GeSb₂Se₂Te₂ (space group R3m), atomically thin sheet, 1 layer by HSE03 (remark: doubtful) => ionization potential 6.1 eV
NiCuAl2 (space group P4/mmm), (110) surface, 6.2 Å film by PW91 => calculated VBM–CBM gap 0.0 eV
Mg₆S₃Te₂Se (space group P31m), (101̄0) face, 12.8 Å film by DFT (LDA) => EA 3.9 eV
InSc₂N₃ (space group Immm), (001) face, 14.4 Å film by DFT (PBEsol) => EA 3.4 eV
Cd₆SSe₅ (space group R3), substitutional magnesium impurity at the cadmium site (MgCd) (site 3 of 4), 1 in 12 by PBE0@PBE => calculated largest gap near EF 2.340 eV, calculated energy gap between occupied and unoccupied states 2.340 eV
Hf3S5Se (space group P3m1), P substituting for S (site 1 of 5), 1 in 20 by PET-OMat-S+D3(BJ) (machine-learned potential) => substitutional energy 2.6 eV
SnPbSi4Ge6 (space group Cm) by DFT (r2SCAN) (remark: doubtful: it includes the strain energy of another functional's geometry) => formation energy per atom 0.1 eV atom⁻¹
Sn₂K₂O₃ (space group I2₁3), substitutional bismuth impurity at the tin site (BiSn), 1 in 8 by LAK => calculated energy gap between occupied and unoccupied states 0.000 eV
WNbTaS₆ (space group Cm), atomically thin sheet, 1 layer by optB88-vdW => EA 5.9 eV
Heusler SnTiRu₂ (space group Fm3̄m), (110) face, 8.8 Å film by DFT (r2SCAN) => surface energy σ 2.2 J m⁻²
ordered PtS₀.₂₅Se₁.₇₅, atomically thin sheet by DFT (PBE) (remark: doubtful) => ionization potential 5.7 eV
Ti3Pt2Pd3Si8 (space group Pm), neutral Pt-on-Pd antisite (6-fold site), 32-atom cell, from the pure elements by DFT (r2SCAN) (remark: doubtful: it includes the strain energy of another functional's geometry) => defect formation energy -0.4 eV
ordered Si₂.₅Ge₁.₅C (space group Cm), substitutional indium impurity at the silicon site (InSi) (site 2 of 5), 1 in 15 by DFT (PBEsol) (remark: doubtful: it includes the strain energy of another functional's geometry) => substitutional energy -1.2 eV
YTaO4 (space group Cmmm) by DFT (PBE) => unit cell dimension a 6.954 Å, cell parameter along the b axis 7.192 Å, unit-cell edge length c 3.238 Å, ρ 6.847 g/cc, mean nearest-neighbour distance 2.039 Å, mean nearest-neighbour (NN) distance of tantalum for a coordination number of 6 2.030 Å [experimental value: YTaO4 (phase not stated): density 7.5 g/cm³ (Nb-activated phosphor)]
Ba₂S₃ (space group I4₁md) by PBEsol+D3(BJ) => formation energy per atom -2.0 eV atom⁻¹
δ-SnAu, substitutional palladium impurity at the gold site (PdAu), 25% Pd by DFT (LDA) => density of states within about 0.4 eV of the Fermi energy 0.343 states/eV per atom
BaClBr (space group P4/nmm), neutral bromine-site vacancy (VBr), 24-atom cell by DFT (LDA) (remark: doubtful: a missing or small moment may come from starting with too little spin, or none) => total magnetic moment per cell 0.000 Bohr magnetons, largest local magnetic moment (spin contribution) 0.000 Bohr magnetons
GeBi₂Te₄ (space group R3m) by r²SCAN+rVV10 => formation energy per atom -0.2 eV atom⁻¹ [experimental value: GeBi2Te4 (R-3m): formation enthalpy -149.8 kJ/mol (powder, 298 K, EMF of concentration cells)]
WP, (100) film, about 8 Å thick, with Bi for the outermost P by rSCAN => density of states within about 0.2 eV of the Fermi energy 0.483 states/eV per atom
ordered In₀.₅Ga₀.₅P₀.₅As₀.₅ (space group P3m1), substitutional silicon impurity at the arsenic site (SiAs) (next to 1 Ga and 3 In), 1 in 8 by DFT (LDA) (remark: doubtful: the moment doesn't fit the electron count, so bands are partly filled on this k-mesh) => total magnetic moment per cell 0.596 Bohr magnetons, largest local magnetic moment (spin contribution) 0.192 Bohr magnetons
WSSe (space group R3m), atomically thin sheet, 3 layers by DFT (LDA) (remark: doubtful) => ionization potential 5.5 eV
Zn₂CdO₃ (space group Cm) by MACE-MPA-0 (machine-learned potential) => formation energy per atom -1.4 eV atom⁻¹
ScIn2AlN4 (space group Cm), (010) surface, 3.4 Å film by DFT (r2SCAN) => mean nearest-neighbour distance 1.899 Å, film thickness (nucleus to nucleus) 2.950 Å, smallest interatomic separation 1.782 Å
ordered Ge₀.₅Si₀.₅O₂ (space group Cmmm), (010) face, 15.3 Å film by rSCAN => ionization potential 8.1 eV
ordered Ga₀.₂₅Al₀.₇₅As (space group Amm2) by GFN1-xTB (tight binding) => volume 22 Å³/atom
B3 aluminum arsenide, neutral arsenic-on-aluminum antisite (AsAl), 32-atom cell by PBEsol+D3(BJ) => calculated largest gap near EF 0.509 eV, calculated energy gap between occupied and unoccupied states 0.509 eV [experimental value: undoped AlAs (zincblende, F-43m): band gap 2.15 eV (300 K, indirect, excitonic gap, photoluminescence)]
MoTaS₄ (space group P6̄m2), neutral molybdenum-on-tantalum antisite (MoTa), 24-atom cell by optB86b-vdW => density of states within about 0.4 eV of the Fermi energy 0.283 states/eV per atom
indium(III) antimonide-I by DFT (PBEsol) => volume 35 Å³/atom [experimental value: volume 34.12 Å³/atom (diffraction)]
ZnCsBP₂O₈ (space group P1̄) by HSE06@PBE => calculated largest gap near EF 7.306 eV, calculated energy gap between occupied and unoccupied states 7.306 eV
ordered W₀.₅Mo₀.₅Ru₃ (space group P6̄m2), neutral ruthenium-site vacancy (VRu) (site 1 of 2), 24-atom cell by RPBE => density of states within about 0.4 eV of the Fermi energy 1.014 states/eV per atom
GeSiN₂O (space group P2₁), (001) face, 9.6 Å film by HSE06@PBE => ionization potential 7.4 eV
TaGaCd₂P₄ (space group Pmm2), substitutional silicon impurity at the phosphorus site (SiP) (next to 2 Cd and 2 Ta), 1 in 16 by DFT (PBEsol) => substitutional energy 1.9 eV